[rVV10] hexagonal YAuGe (P63mc): volume = 21.7 Å³/atom [lab value: volume = 20.52 Å³/atom (diffraction)]
[DFT-PBE] cubic triiron silicide (Fm-3m): volume = 11.0 Å³/atom [lab value: volume = 11.34 Å³/atom (diffraction)]
[optB86b-vdW] CaNb2O6 (Pbcn): theoretical Eg^dir = 3.79 eV
[r2SCAN+D3] chalcostibite copper antimony disulfide (Pnma): electronic contribution to the dielectric constant = 12.3
[HSE06+D3] orthorhombic nickel(II) sulfate (Cmcm) (remark: D3 may have made this false; in its own antiferromagnetic order): magnetization M = 0.00 Bohr magnetons per atom
[DFT-r2SCAN] ilmenite (iron(II) titanate): local spin moment on Fe = 3.51 μB [lab value: ordered moment = 4 μB (ilmenite, for Fe)]
[revTPSS] α-boron suboxide: E_f = -0.69 eV per atom
[revPBE] 413 MAX phase AlTi4N3: single-crystal elastic constant C33 = 354 GPa, single-crystal elastic constant C44 = 151 GPa, single-crystal elastic constant C66 = 148 GPa
[r2SCANh] Ba6BiB3S12 (P21/c): E_f = -1.68 eV per atom
[MS2] delafossite cuprous chromite: single-crystal elastic constant C33 = 489 GPa, single-crystal elastic constant C44 = 35.6 GPa, single-crystal elastic constant C66 = 74.6 GPa [lab value: C33 = 470 GPa (experimental value quoted from Aktas et al.)]
[rVV10] inyoite (CaB3O3(OH)5·4H2O): single-crystal elastic constant C33 = 55.1 GPa, single-crystal elastic constant C44 = 26.0 GPa, single-crystal elastic constant C66 = 15.5 GPa
[PBE+D3] tetragonal europium diselenide (I4/mcm) (remark: in its own antiferromagnetic order): magnetization M = 0.00 Bohr magnetons per atom [lab value: saturation moment per atom = 2.333 μB (tetragonal, single crystal, in a saturating field, 2 K, isothermal magnetisation)]
[BLYP] AlSb (F-43m): electronic contribution to the dielectric constant = 12.3 [lab value: electronic permittivity = 10.24]
[optB88-vdW] orthorhombic lithium thioindate: E_f = -1.03 eV per atom
[MS2] Ti2CS MAX phase: cell length a = 3.194 Å, cell length c = 11.212 Å [lab value: a = 3.21, c = 11.2 Å (hexagonal)]
[r2SCAN+rVV10] beta-ruthenium tetraphosphide (P-1): cohesive energy = 4.71 eV per atom
[r2SCAN0] tetragonal KO2 (I4/mmm) (remark: in its own antiferromagnetic order): magnetization M = 0.00 Bohr magnetons per atom
[DFT-r2SCAN] orthorhombic chromium(II) orthosilicate (Fddd): E_f = -2.35 eV per atom
[r2SCAN-L] orthorhombic NaB15 (Imma): volume = 7.9 Å³/atom [lab value: volume = 7.92 Å³/atom (diffraction)]
[r2SCAN0] calcite-type magnesium carbonate: E_f = -2.25 eV per atom [lab value: formation enthalpy = -1095.8 kJ/mol (magnesite, 298.15 K)]
[BLYP] trigonal BaCu2GeS4 (P3121): E_f = -0.86 eV per atom
[AM05] B2 CoAl (Pm-3m): bulk modulus = 195 GPa [lab value: bulk modulus = 162 GPa]
[HSEsol] LaIr3 (R-3m): cell length a = 5.323 Å, cell length c = 26.288 Å [lab value: a = 5.32, c = 26.34 Å (rhombohedral PuNi3 type, hexagonal setting, diffraction)]
[r2SCANh] orthorhombic germanium selenide: theoretical bandgap = 1.53 eV [lab value: band gap = 1.1 eV (orthorhombic, indirect)]
[r2SCAN+D3] TmNi2B2C (I4/mmm): E_f = -0.59 eV per atom
[r2SCAN0] CdO (Fm-3m): E_f = -1.23 eV per atom [lab value: formation enthalpy = -258.2 kJ/mol (monteponite)]
[r2SCAN+U] orthorhombic barium manganese fluoride (Cmc21): bulk modulus = 58 GPa
[DFT-HSE06] cubic barium nickel tungstate (Fm-3m): ΘD = 438 K
[BEEF-vdW] tetragonal perovskite BTO: volume = 13.6 Å³/atom [lab value: volume = 12.85 Å³/atom (diffraction)]
[optB86b-vdW] D88 Zr5Si3: volume = 19.1 Å³/atom [lab value: volume = 18.71 Å³/atom (diffraction)]
[r2SCAN+D3] rhombohedral thallium arsenic selenide (R3m): rigidity modulus μ of the isotropic aggregate = 7.19 GPa, Young's modulus (isotropic average) = 19.5 GPa, Poisson's ratio (polycrystalline average) = 0.356, single-crystal elastic constant C11 = 31.2 GPa, single-crystal elastic constant C12 = 16.4 GPa, single-crystal elastic constant C13 = 19.1 GPa [lab value: C11 = 33.9 GPa (acoustic velocity)]
[r2SCAN+rVV10] marcasite-type osmium diantimonide: cell length a = 5.953 Å, b lattice parameter = 6.703 Å, cell length c = 3.225 Å [lab value: a = 5.941, b = 6.687, c = 3.211 Å (diffraction, on the paper's own axes)]